Calculated properties

Task: estimate the WC result for rhombohedral NaAuBr2 (R-3m) (pressure: 1 GPa).
Answer: volume per atom 24 Å³ per atom

Q: What does PBE+rVV10L give for GaAlO3 (R32)?
A: The calculated minimum direct band gap is 3.828 eV.
Experimentally, GaAlO3 (alloy, R-3c) has a band gap of 6.45 eV (film, XPS energy-loss onset).

Q: What does DFT (LDA) give for CdI2-type PtSe2 ((0001) biaxial strain, ε = -1.2%)?
A: The electronic density of states near the Fermi level (within about 0.2 eV) is 0.260 states/eV per atom.

Q: What does PET-OMat-S (machine-learned potential) give for monoclinic ordered PdGe0.5Si0.5 (P21/m) ((001) plane strained biaxially by +2.4%, remaining dimensions unchanged)?
A: The E(ε) − E(0) is 15.97 meV per atom and the average in-plane stress (tensile positive) is 6.201 GPa.

Q: What does DFT (r2SCAN) give for BaSi6N8 (Imm2) (+1% biaxial strain in the (100) plane, other dimensions held)?
A: The avg. NN distance r_NN is 1.792 Å, the d_min(Si–first shell) is 1.673 Å and the longest Si bond length in the first coordination shell is 1.771 Å.

Q: What does DFT (PBEsol) give for tetragonal LaNbC2 (P4/mmm) (at the lattice parameters of ScNbC2) (remark: without LO-TO splitting)?
A: The highest optical phonon frequency at Γ is 709 cm^-1.

Task: estimate the DFT (PBE) result for monoclinic PdNiGeSi (P21/m) ((001) biaxial strain, ε = +3%).
Answer: volume per atom 15 Å³ per atom

Q: What does DFT (r2SCAN) give for rhombohedral ordered Sc0.5In0.5N (R-3m) ((0001) biaxial strain, ε = -1%)?
A: The E(ε) − E(0) is 3.511 meV per atom and the average in-plane stress (tensile positive) is -4.774 GPa.